Calculations on ordered Hf0.2Ti0.8N [I4/mmm, No. 139] (uniaxially strained by +0.75% along [110]) with PBEsol yield a V/N of 9.8 Å³/atom.
Calculations on CrBiO3 [Pm-3m, No. 221] with r2SCAN yield a V/N of 11.4 Å³/atom. In the lab, CrBiO3 (C2/c) shows a volume of 11.79 Å³/atom (130 K, diffraction).
Calculations on hexagonal zinc telluride [P6_3mc, No. 186] (biaxial ε∥ = -1.5%, (11-20) plane) with PBEsol yield a V/N of 27.3 Å³/atom. Experimentally, unstrained ZnTe (P63mc) has a volume of 27.59 Å³/atom (diffraction).
With MACE-MPA-0 (machine-learned potential), we obtain for Ba2TiPbO6 [P4/mmm, No. 123] a V/N of 14.8 Å³/atom.
Calculations on Ag3BrI2 [Imm2, No. 44] with GFN1-xTB (tight binding) yield a V/N of 34.5 Å³/atom.
Calculations on KCeRu2O6 [P4/mmm, No. 123] with PBEsol yield a V/N of 11.8 Å³/atom.
Calculations on ZnLi7 [Fm-3m, No. 225] with r2SCAN yield a V/N of 18.3 Å³/atom.
Calculations on germanium dioxide [Pa-3, No. 205] with PET-OMat-S (machine-learned potential) yield a V/N of 9.0 Å³/atom. In experiments on GeO2 (P42/mnm), the volume is 9.23 Å³/atom (diffraction).
Calculations on Ti4GaSiC2 [P-6m2, No. 187] with r2SCAN yield a V/N of 13.2 Å³/atom.
Calculations on Ca4O2TeSe [Amm2, No. 38] with PBEsol yield a V/N of 22.1 Å³/atom.
Calculations on WMoSSe3 [P21/m] (at 1.5 GPa) with rev-vdW-DF2 yield a V/N of 19.3 Å³/atom.
With PET-OMat-S+D3(BJ) (machine-learned potential), we obtain for C2Cl4N3P [Cmcm, No. 63] a V/N of 19.5 Å³/atom.